Formula, Symmetry, Case, Theory, Remark, Result, experiment
orthorhombic RuTiSi, "Pnma, no. 62", uniaxial [010] strain of -1%, GGA-PBEsol, -, volume 14.1 A^3/atom, unstrained RuTiSi (Ima2): volume 14.16 Å³/atom (diffraction)
triclinic BiTe₂Cl₄, "P1̄, no. 2", -, r2SCAN+D3(BJ), -, formation energy -0.81 eV per atom, -
orthorhombic AlHf₃As, "Cmcm, no. 63", -, HSE, -, formation energy -0.52 eV per atom, -
tetragonal AlW₄Ti₅, "P4/mmm, no. 123", -, GGA-PBEsol, without LO-TO splitting, top zone-centre optical mode 318 cm-1, -